Calculated properties

According to vdW-DF3-opt2, Na2BaSrB2O6 (space group Cm) has a CBM effective mass of 0.52 m_e.
According to HISS, a (110)-oriented surface of Sc2Zr3Ni2 (space group No. 12) (9.3 Å film) (remark: doubtful: it includes the strain energy of another functional's geometry) has an E_surf of 1.8 J m-2.
According to r²SCAN+rVV10, Pd4P (space group No. 88) has an electronic density of states near the Fermi level (within about 0.2 eV) of 0.387 states/eV per atom.
According to HISS, Hf9BiSi5 (space group No. 12) (far pair) has an electronic density of states near the Fermi level (within about 0.4 eV) of 0.416 states/eV per atom.
At the HSEsol level, Ir-site Ni in L10 NbIr (1 in 16) shows an electronic density of states near the Fermi level (within about 0.4 eV) of 0.613 states/eV per atom.
According to r²SCAN, a (100)-oriented surface of MgAg2SiTe4 (space group No. 121) (6.3 Å film) (remark: doubtful: the cells may differ in a second way, such as a distortion that only some of them made, so their differences needn't come from the stated change) has an electron affinity (EA) of 3.5 eV.
According to PBEsol, a neutral missing N atom (site 7 of 8) in Hf6ZrNbN8 (space group No. 8) (48-atom cell) has an electronic density of states near the Fermi level (within about 0.4 eV) of 0.320 states/eV per atom.
At the PBE0-1/3 level, Br substituting for I (site 2 of 2) in Rb2InBiI6 (space group R3) (1 in 24) shows a calculated maximum bandgap in the neighbourhood of the Fermi energy of 3.093 eV and a calculated electronic gap between occupied and empty levels of 3.093 eV.
According to mTASK, O-site C (4-fold site) in post-perovskite magnesium metagermanate (1 in 30) has a calculated maximum bandgap in the neighbourhood of the Fermi energy of 2.709 eV and a calculated electronic gap between occupied and empty levels of 2.709 eV. As measured, undoped MgGeO3 (Pbca) has an optical gap of 5.68 eV (polycrystal, 295 K, diffuse reflectance).
According to vdW-DF3-opt2, Ta3Nb4CN6 (space group No. 107) has an electronic density of states near the Fermi level (within about 0.4 eV) of 0.418 states/eV per atom.
At the r²SCAN level, In substituting for Pb (site 1 of 6) in Pb6SSe2Te3 (space group P3m1) (1 in 18) shows a length of lattice vector a of 4.468 Å, a lattice parameter c of 21.79 Å, an avg. dopant–NN distance (6 neighbors) of 2.976 Å and a volume change per atom of -0.647 %.
At the r²SCAN level, Co-site Cr in Sr2CoTeO6 (space group No. 14) (1 in 4) shows a net magnetic moment of the simulation cell (spin only) of 11.07 μ_B and a largest local magnetic moment (spin contribution) of 2.542 μ_B.
According to r²SCAN+SOC, a (100)-oriented surface of CdHg2SeTe2 (space group No. 36) (20.2 Å film) (remark: doubtful: it includes the strain energy of another functional's geometry) has an E_surf of 0.1 J m-2.
According to r²SCAN, a neutral O vacancy (site 1 of 5) in ZnTe2V2O10 (space group P-1) (30-atom cell) has a maximum change in position of a host atom of 0.298 Å.
According to r²SCAN, a (110)-oriented surface of Ti3IrO (space group No. 63) (8.6 Å film) has a calculated band-gap energy of 0.0 eV.
According to r²SCAN, neutral antisite Ga on the Al sublattice (site 2 of 3) in Ga2Al3N2P3 (space group No. 1) (30-atom cell) has an average nearest-neighbor outward relaxation at the defect site of 0.029 Å and a maximum change in position of a host atom of 0.029 Å.